{"compound": "orthorhombic NdTe2Se", "space_group": "Cmcm, no. 63", "method": "rev-vdW-DF2", "formation energy [eV/atom]": -1.18}
{"compound": "Si with 2×10¹³ cm⁻³ Al at +0.315% strain", "method": "effective-mass theory with HSE06 parameters", "rms radius [nm]": 2.49}
{"compound": "rhombohedral BaCd2TeO6", "space_group": "R3, no. 146", "method": "HSE06", "theoretical least direct gap [eV]": 2.56}
{"compound": "monoclinic Cs3TlV2O6F2", "space_group": "C2, no. 5", "method": "r2SCAN", "formation energy [eV/atom]": -2.51}
{"compound": "Ca7V4O17", "space_group": "R-3m", "method": "r2SCAN", "magnetic moment [μB/atom]": 0.00}
{"compound": "cubic YThRu2 intermetallic", "space_group": "Pm-3m, no. 221", "method": "r2SCAN+rVV10", "density [g/cm³]": 10.46, "energy above competing phases [meV/atom]": 40, "cohesive energy [eV/atom]": 6.41, "states at Fermi level [per eV per atom]": 0.47}
{"compound": "Pt/Ir/Pd(111) at −1.5% strain", "method": "VASP (RPBE)", "d-band centre [eV]": -2.35, "lowest exchange energy with the second layer [eV]": 0.22, "height of OH above the scaling line [eV]": 0.07, "overpotential of oxygen reduction [V]": 0.613, "overpotential of hydrogen evolution [V]": 0.16}
{"compound": "tetragonal neptunium cobalt antimonide (Np2CoSb3)", "space_group": "P4mm, no. 99", "method": "r2SCAN", "volume [Å³/atom]": 25.6}
{"compound": "0.8 µm AlAs film with a doping density of 1 × 10^15 cm^-3", "method": "PBEsol", "energy above the binaries [meV per atom]": 0.0}
{"compound": "perovskite NaMgH3", "method": "r2SCAN", "volume [Å³/atom]": 11.0, "measured": "volume 11.39 Å³/atom (diffraction)"}
{"compound": "SnHBrI(CH3)", "method": "Quantum ESPRESSO (B86bPBE-XDM)", "lattice energy [kJ/mol]": 79.4, "molar volume [cm³/mol]": 89.8}
{"compound": "B2 ScMg", "space_group": "Pm-3m", "method": "r2SCAN", "remark": "the magnetic order is undecided", "largest atomic moment [μB]": 0.19, "magnetisation [T]": 0.00, "size of the spin polarisation at Fermi level [%]": 0.0, "lead of parallel spins over the best other order [meV per magnetic atom]": -1.4}